First-principles data

Compound, Space group, System, Functional, Remark, Result, expt.
TiTaSi, Pnma, -, AM05, -, E_form -0.66 eV atom⁻¹, -
WMoP2I2, Pmc2_1, under 1 GPa pressure, r2SCAN+D3(BJ), -, volume per atom 21.9 Å³ per atom, -
GaAl3AsSb3, Cm, (100) in-plane biaxial strain of -1%, DFT-LDA, -, orientationally averaged effective hole mass (harmonic average) 0.149 m_e; strain energy per atom 2.225 meV atom⁻¹; mean in-plane stress (negative in compression) -1.345 GPa, -
β-AgMgSb, -, -, DFT-LDA, -, volume per atom 20.8 Å³ per atom, AgMgSb (I-4c2): volume 22.27 Å³/atom (diffraction)
CsCl-type VMn, -, -, WC, -, DOS at the Fermi level 0.284 states/eV per atom; average Fermi velocity 5.893 10⁵ m/s; G_H 131.1 GPa; E_Hill 338.8 GPa; elastic modulus C11 541.2 GPa; elastic modulus C12 136.9 GPa, -
hcp Al, P6_3/mmc, hcp (A3) input geometry, DFT-LDA, -, "near-Fermi-level density of states (DOS, window half-width ≈ 0.2 eV) 0.410 states/eV per atom; average Fermi velocity 15.21 10⁵ m/s", -
KLiNb2O6, R3, -, MACE-MPA-0 (machine-learned potential), -, elastic modulus C11 89.93 GPa; elastic modulus C12 11.53 GPa; elastic modulus C13 14.86 GPa; elastic modulus C33 158.2 GPa; elastic modulus C44 -83.43 GPa, -
CdIn2S4, Ama2, -, GGA-PBEsol, -, E_form -0.59 eV atom⁻¹, -
anatase TiO2, -, "+2% biaxial strain in (001), no Poisson relaxation", GFN1-xTB (tight binding), -, calculated band-gap energy 1.72 eV, "unstrained TiO2 (anatase, I41/amd): band gap 3.2 eV"
AlTaO4, C2/m, (001) in-plane biaxial strain of -1.2%, GGA-PBEsol, -, electron band mass 1.14 m_e, -
In2TeSe, -, "sheet, -2% biaxial strain in its plane", rSCAN, doubtful, electron affinity (EA) 4.07 eV, -
PdNi3, C2/m, -, MACE-MPA-0 (machine-learned potential), -, volume per atom 12.1 Å³ per atom, -
Hf3TiSSe7, -, freestanding sheet, GGA-PBEsol, doubtful: the gap is so narrow that the bands may be crossed or inverted, calculated band-gap energy 0.07 eV, -
WS3, P4/nmm, -, rev-vdW-DF2, -, volume per atom 28.9 Å³ per atom, -
Pb2SrZr3O9, P4/mmm, on the lattice of Ba2SrZr3O9, HSE06 hybrid DFT, -, calculated minimum vertical band gap 3.936 eV, -
La2Au2MgSn, P3m1, -, PET-OMat-S (machine-learned potential), -, G_H 14.60 GPa; E_Hill 40.32 GPa; elastic modulus C11 87.26 GPa; elastic modulus C12 70.87 GPa; elastic modulus C13 40.15 GPa; elastic modulus C33 59.69 GPa, -